DFT results

Cu1 S4 V2 in Fd-3m, #227 by MS2 => formation enthalpy -0.90 eV/atom
wittichenite BiCu3S3 by DFT-LDA (remark: it relaxed far from the starting structure) => formation enthalpy -0.25 eV/atom [measured: formation enthalpy = -210 kJ/mol (at 298 K, by electromotive force measurements)]
Ba3 O13 V4 in C2/c, #15 by GGA-PBEsol => formation enthalpy -2.77 eV/atom
LiBa4Ta3O12 in P63mc by r2SCAN, corrected for spin-orbit coupling => formation enthalpy -3.25 eV/atom
tetragonal ZrAl3 by vdW-DF3-opt2 => formation enthalpy -0.50 eV/atom [measured: formation enthalpy = -206.4 kJ/mol (D023 tetragonal (tI16), 298 K, solution calorimetry in liquid Al)]
Rh2 Si1 in Pnma, #62 by HSE => formation enthalpy -0.93 eV/atom
MoI2 in Cmce by optB86b-vdW => formation enthalpy -0.35 eV/atom [measured: formation enthalpy = -105 kJ/mol]
RuIn3 in P42/mnm by B3LYP => formation enthalpy -0.29 eV/atom
Nd10 O1 Se14 in I41/acd, #142 by DFT-LDA => formation enthalpy -2.05 eV/atom
FeAl2O4 in Fd-3m by BEEF-vdW => formation enthalpy -2.44 eV/atom [measured: formation enthalpy = -470 kcal/mol, or -2.91 eV/atom (298 K)]
CeN in Fm-3m by PBE0 => formation enthalpy -1.54 eV/atom [measured: formation enthalpy = -326.6 kJ/mol (298 K)]
Ni3P in I-4 by revPBE+D3 => formation enthalpy -0.56 eV/atom [measured: formation enthalpy = -192 kJ/mol (give or take 0.021, interpolated from the trend with composition, by direct drop calorimetry)]
lawrencite (FeCl2) by GGA-PBE => formation enthalpy -0.75 eV/atom [measured: formation enthalpy = -341.79 kJ/mol, or -1.1808 eV/atom (298.15 K)]
B2 RuAl by DFT-LDA => formation enthalpy -0.65 eV/atom [measured: formation enthalpy = -120 kJ/mol]
H3 Li1 O6 Se2 in Pc, #7 by DFT-LDA => formation enthalpy -1.33 eV/atom [measured: formation enthalpy = -1371.7 kJ/mol (single crystal, 298.15 K, solution calorimetry)]
Pt1 Se2 in P-3m1, #164 by HSE06+D3 => formation enthalpy -0.46 eV/atom